Computed values

rev-vdW-DF2 gives HfTe5 (hafnium pentatelluride) [Cmcm, no. 63] a mean atomic volume of 33.3 Å3/atom. Experimentally, HfTe5 (Cmcm) has a volume of 32.95 Å³/atom (diffraction).
the Boltzmann equation for a metal (on r2SCAN's electron-phonon coupling, with PBEsol's spin-orbit correction) predicts that Zr3SbN [Cmcm, no. 63] has an electron MFP at 300 K (r²SCAN, incl. SOC correction if any) of 4.5 nm, a phonon-limited electrical resistivity at 300 K of 61.64 μΩ·cm, an electrical resistivity of a square nanowire 8 nm wide at 300 K (r2SCAN, with any SOC correction) of 66.6 μΩ·cm, a Drude momentum relaxation time of electrons at 300 K in r2SCAN, with any spin-orbit coupling correction included of 10.6 fs, a resistivity along the most resistive direction divided by that along the least resistive (r²SCAN, any spin-orbit correction included) of 2.30 and a phonon-limited resistivity at 300 K along the most conductive direction (r2SCAN, with any spin-orbit correction) of 47.63 μΩ·cm.
r2SCAN, from the optical spectrum predicts that ZrMo3N4 [Pm-3m, no. 221] has an intraband plasma energy ħω_p of 5.75 eV.
r²SCAN gives monoclinic Nb6C5 [C2/m, no. 12] a ρ(300 K) of 34.5 μΩ·cm.
Kwant, on bands from HSE06 with spin-orbit coupling gives BaS3 [Aea2] a forward peak current density of the tunnel junction of -5.04 log₁₀ of A/cm², a zero-bias tunneling resistance of 3 log₁₀ of Ω cm² and a J_tunnel at 0.3 V reverse bias of -0.5 log₁₀ of A/cm².
r2SCAN with the gap of HSE06, with independent particles predicts that α-lanthanum metaborate has a thin-film extinction coefficient (k) at λ = 365 nm of 0.00 and a film refractive index at 365 nm of 1.74.
r²SCAN gives Ba2Ni3N2 [Aea2] an rms group velocity of electrons at the Fermi energy of 3.08 10⁵ m/s, a ħω_p,a of 1.22 eV, a plasma frequency for light polarized along b of 0.65 eV and a plasma frequency for light polarized along c of 3.43 eV.
r2SCAN, at 300 K with vibrations predicts that Sr3MgSi2O8 (tristrontium magnesium disilicate) [C2/c, no. 15] has a mean atomic volume at T = 300 K (r²SCAN, lattice vibrations included) of 12.96 Å3/atom. As measured, Sr3MgSi2O8 (P21/c) has a volume of 12.78 Å³/atom (diffraction).